| formula | symmetry | case | functional | remark | calculated band-gap energy [eV] | observed |
|---|---|---|---|---|---|---|
| lithium nickel phosphide (LiNi2P2) | I4/mmm | (001)-plane biaxial strain: +1.5% | DFT-HSE06 | - | 0.00 | - |
| intermetallic InY2Ag | P4/mmm | - | DFT (LDA) | - | 0.00 | - |
| potassium lead iridium hydride (KPbIrH6) | F-43m | - | DFT (LDA) | - | 1.75 | - |
| MoGeSi | C2/c | - | DFT-HSE06 | - | 0.00 | - |
| intermetallic IrCu2Zn | I4/mmm | - | DFT-HSE06 | - | 0.00 | - |
| 3R-MoSSe | R3m | (0001)-plane biaxial strain: -0.75% | GW (G₀W₀@HSE06) | doubtful: the step to a band edge, which was taken from another method's bands, may not hold here | 1.42 | MoSSe (P3m1): optical gap = 1.68 eV (film, 1 layer, photoluminescence) |
| KBaTi2O6 | Pmm2 | - | DFT-HSE06 | - | 0.00 | - |
| SnGeSiN4 | Imma | - | vdW-DF-cx | - | 0.94 | - |
| intermetallic MgZrIrIn | F-43m | (001)-plane biaxial strain: +1.5% | r2SCANh | - | 1.22 | - |
| yttrium manganese oxide (YMn2O6) | P-31m | - | DFT-HSE06 | - | 0.00 | - |
| tantalum ruthenium germanide (TaRu3Ge2) | P4/mmm | - | HSEsol | - | 0.00 | - |
| ω-WB2 | - | - | DFT-r2SCAN | - | 0.00 | band gap = 0 eV (metallic, no gap) |